{"compound": "Tl2HCl", "space_group": "P4/mmm, tetragonal", "method": "rVV10", "volume [Å³ per atom]": 28.5}
{"compound": "Pb2MgSnS4", "space_group": "R-3m, rhombohedral", "method": "LDA", "volume [Å³ per atom]": 22.5}
{"compound": "V4AlGa", "space_group": "Cmmm, orthorhombic", "method": "OFR2", "volume [Å³ per atom]": 13.7}
{"compound": "TaMnIr2", "space_group": "Pmmm, orthorhombic", "method": "PBEsol", "remark": "not the ground state", "volume [Å³ per atom]": 14.2}
{"compound": "Ni5AlSe2", "space_group": "I4/mmm, tetragonal", "method": "rev-vdW-DF2", "volume [Å³ per atom]": 14.5}
{"compound": "Fe4Pt4Ni", "space_group": "I4/mmm, tetragonal", "method": "PBEsol", "volume [Å³ per atom]": 13.1}
{"compound": "C20H14N2O8", "space_group": "P-1, triclinic", "system": "2 GPa", "method": "r²SCAN+D4", "volume [Å³ per atom]": 8.6, "lab value": "C20H14N2O8 (P-1) at ambient pressure: volume 9.84 Å³/atom (296 K, diffraction)"}
{"compound": "Au5Cu3", "space_group": "P4/mmm", "method": "r2SCAN", "volume [Å³ per atom]": 15.3}
{"compound": "BaPd3Ge", "space_group": "Imma, orthorhombic", "method": "r2SCAN", "volume [Å³ per atom]": 21.8}
{"compound": "Zr6Al2PN", "space_group": "C2/m, monoclinic", "method": "PBEsol", "volume [Å³ per atom]": 18.5}
{"compound": "Ca2Sn4Se3S3", "space_group": "P2/m, monoclinic", "method": "LDA", "volume [Å³ per atom]": 24.5}
{"compound": "NaLaZr2O6", "space_group": "R3", "system": "-2.25% uniaxial strain along [1-100]", "method": "PET-MAD-S 1.6 (machine-learned potential)", "volume [Å³ per atom]": 13.4}